{"formula": "SrBiPtO6", "sg": "P312", "xc": "r2SCAN", "μ_0M [T]": 0.086, "spin polarization at the Fermi level [%]": -99}
{"formula": "Rh5IrPt6", "sg": "Immm, orthorhombic", "xc": "r2SCAN", "unscreened intraband plasma energy [eV]": 7.49, "−Re(ε)/Im(ε) at a wavelength of 633 nm": 1.1, "solar-weighted absorptance of an optically thick sample [%]": 17, "daylight transmittance of a 10 nm film [%]": 13, "spectral extent of optical hyperbolicity [eV]": 0.00, "mean imaginary dielectric constant ε₂ due to interband transitions at wavelengths of 800 to 2500 nm": 59}
{"formula": "K2CmF6", "sg": "Immm, orthorhombic", "xc": "r2SCAN", "average Bader volume per K atom [Å^3]": 18.7, "Bader basin volume averaged over Cm sites [Å^3]": 14.9, "average Bader volume per F atom [Å^3]": 15.4}
{"formula": "scheelite-type samarium arsenate", "xc": "r2SCAN", "in-plane (ab) hole effective mass [m0]": 3.6, "effective mass of holes in the c direction [m0]": 6.9}
{"formula": "Ba3(SeO3)2Br2", "sg": "C2/c, monoclinic", "xc": "r2SCAN", "volume per atom [Å3/atom]": 22.3}
{"formula": "Li2MoSiN4", "sg": "I-4", "xc": "HSE06", "calculated minimum direct band gap [eV]": 3.24, "calculated E_gap with SO coupling [eV]": 3.11}
{"formula": "La3Pt4Sn4", "sg": "Immm", "xc": "r2SCAN", "Drude plasma energy ħΩ_p [eV]": 3.10, "Fermi velocity v_F (rms) [×10⁵ m/s]": 3.78, "ρ·λ [×10⁻¹⁶ Ω m²]": 22.1, "lowest plasma frequency ω_p [eV]": 2.52, "maximum plasma frequency [eV]": 3.65, "electrical resistivity times electron mean free path (ρ·λ) for transport along the best axis [×10⁻¹⁶ Ω m²]": 15.6}
{"formula": "TlFe2S3", "sg": "P21/m", "xc": "r²SCAN shifted to the HSE06 gap", "n_∞": 2.68, "ion-clamped dielectric constant": 7.17, "589 nm refractive index": 3.08, "double refraction at long wavelengths": 0.396, "birefringence at 589 nm": 0.570, "direct absorption onset at α = 1 μm⁻¹ [eV]": 2.41}
{"formula": "TlZnSbCl6", "sg": "P312, trigonal", "xc": "HSE06", "calculated minimum direct band gap [eV]": 3.83, "calculated E_gap with SO coupling [eV]": 3.56, "calculated direct gap E_g,dir with spin-orbit coupling included [eV]": 3.71}
{"formula": "lead sesquioxide", "sg": "Cmcm, orthorhombic", "experiment": "Pb2O3 (P21/c): volume = 15.28 Å³/atom (diffraction)", "xc": "r²SCAN+rVV10", "volume per atom [Å3/atom]": 15.0}
{"formula": "Ba3ZnSi3", "sg": "Imm2", "xc": "r2SCAN", "reflectance dip wavelength [nm]": 620, "dip reflectivity R_dip [%]": 37}
{"formula": "Hf4AgAu", "sg": "P4/mmm, tetragonal", "xc": "r2SCAN", "electron occupation of the 5d subshell per hafnium atom": 3.1, "mean energy of the filled hafnium 5d states measured from the Fermi level [eV]": -1.83, "electron occupation of the 4d subshell per silver atom": 9.7, "mean energy of the filled silver 4d states measured from the Fermi level [eV]": -5.44, "electron occupation of the 5d subshell per gold atom": 9.5, "mean energy of the filled gold 5d states measured from the Fermi level [eV]": -5.39}
{"formula": "Li2CaGdF8", "sg": "I-4, tetragonal", "xc": "HSE06", "calculated E_g (one spin channel) [eV]": 10.50}
{"formula": "Pd3Ga2", "sg": "I4/mmm", "xc": "r2SCAN", "volume per atom [Å3/atom]": 14.6}
{"formula": "La3AlTiS7", "sg": "P6_3, hexagonal", "xc": "r2SCAN", "m_e* along c [m0]": 0.51}
{"formula": "Y2Mn2B2C", "sg": "C2/m, monoclinic", "xc": "r2SCAN", "electric field gradient V_zz at Y [×10²¹ V/m²]": 2.80, "EFG asymmetry parameter η at the Y site": 0.98, "electric field gradient V_zz at Mn [×10²¹ V/m²]": 2.03, "EFG asymmetry parameter η at the Mn site": 0.37, "size of the Mn NMR quadrupolar coupling C_Q [MHz]": 16.2, "highest Mn NQR frequency [MHz]": 4.73}
{"formula": "AgPdPt2O6", "sg": "Cmmm, orthorhombic", "xc": "r2SCAN", "shear modulus μ [GPa]": 59.9, "E [GPa]": 164, "Poisson's ratio": 0.37, "theoretical density [g cm⁻³]": 9.98, "incompressibility K [GPa]": 206, "universal elastic anisotropy index": 2.2}
{"formula": "CaSb3Se6", "sg": "P2_1/m, monoclinic", "xc": "r²SCAN+rVV10", "shear modulus μ [GPa]": 14.8, "E [GPa]": 38.8, "Poisson's ratio": 0.31, "theoretical density [g cm⁻³]": 5.38, "incompressibility K [GPa]": 33.2, "universal elastic anisotropy index": 1.4}
{"formula": "ZrTiCo2", "sg": "Cmcm, orthorhombic", "xc": "r2SCAN", "Zr 4d partial density of states at the Fermi level per eV per Zr atom": 0.63, "Ti 3d partial density of states at the Fermi level per eV per Ti atom": 0.76, "Co 3d partial density of states at the Fermi level per eV per Co atom": 0.19}
{"formula": "barium molybdate", "sg": "P2_1/m, monoclinic", "xc": "r2SCAN", "electric field gradient V_zz at Ba [×10²¹ V/m²]": -10.4, "EFG asymmetry parameter η at the Ba site": 0.47, "size of the Ba NMR quadrupolar coupling C_Q [MHz]": 59.5, "highest Ba NQR frequency [MHz]": 30.8, "electric field gradient V_zz at Mo [×10²¹ V/m²]": -10.9, "EFG asymmetry parameter η at the Mo site": 0.13}
{"formula": "BaCa2MgPd", "sg": "P4/mmm", "xc": "r2SCAN", "E_form [eV per atom]": -0.31}
{"formula": "NaCeSiS4", "sg": "P21/m", "xc": "r2SCAN", "calculated band gap E_g [eV]": 0.97}
{"formula": "MnAs4", "sg": "C2/m", "xc": "r2SCAN", "⟨q_Bader⟩(Mn) [e]": 0.90, "⟨q_Bader⟩(As) [e]": -0.22}
{"formula": "Na2Pb(SeO4)2", "sg": "R-3m, rhombohedral", "xc": "r2SCAN", "E_form [eV per atom]": -1.26}